| crystal | symmetry | system | method | result | experimental value |
|---|---|---|---|---|---|
| BeZn3Te4 | P-4m2 | +2.4% biaxial strain in the (100) plane | DFT-r2SCAN | calculated minimum direct energy gap 1.846 eV | - |
| ordered InP0.75Sb0.25 | R3m | - | LC-ωPBE | calculated minimum direct energy gap 4.103 eV | - |
| Sr2H3Br | P-3m1 | - | DFT-HSE06 | calculated minimum direct energy gap 3.072 eV; hole effective mass mh* harmonically averaged over directions 0.343 m₀; Hill shear modulus 22.60 GPa; E_VRH 56.10 GPa; C11 73.00 GPa; C12 27.65 GPa | - |
| AlSeI | C2/m | - | HSE06+D3 | calculated minimum direct energy gap 2.820 eV | - |
| KH2SI | Pmma | - | DFT-HSE06 | calculated minimum direct energy gap 4.887 eV; hole effective mass mh* harmonically averaged over directions 1.664 m₀ | - |
| K3VO4 | I-42m | +1% biaxial strain in the (001) plane | DFT-HSE06 | calculated minimum direct energy gap 5.257 eV | - |
| InGa2Al2N5 | R3m | - | PBE0 | calculated minimum direct energy gap 2.856 eV | - |
| α-GeTe | R3m | +3.6% shear strain between [11-20] and [1-100] | DFT-HSE06 | calculated minimum direct energy gap 1.097 eV | - |
| Cs2RuZnC6N6 | Fm-3m | - | revPBE0 | calculated minimum direct energy gap 6.942 eV | - |
| SrC2N2Se2 | C2/c | - | evGW0@r²SCAN | calculated minimum direct energy gap 6.118 eV | - |
| ScFBrI | R3m | - | BEEF-vdW | calculated minimum direct energy gap 1.617 eV | - |
| orthorhombic ZnGeN2 | Pna2_1 | - | SG4 | calculated minimum direct energy gap 1.834 eV | band gap 3.2 eV (powder, diffuse reflectance at room temperature) |
| CdAlSbSe | R3m | -2% biaxial strain in the (0001) plane | GW (G₀W₀@HSE06) | calculated minimum direct energy gap 1.534 eV | - |
| ordered Mg0.5Hg0.5Te | C2/m | - | DFT-r2SCAN | calculated minimum direct energy gap 1.063 eV | - |
| NbSe2Cl2 | C2/m | - | SG4 | calculated minimum direct energy gap 0.664 eV | - |
| SiCl4 | I-42m | - | r²SCAN+D3(BJ) | calculated minimum direct energy gap 6.556 eV | - |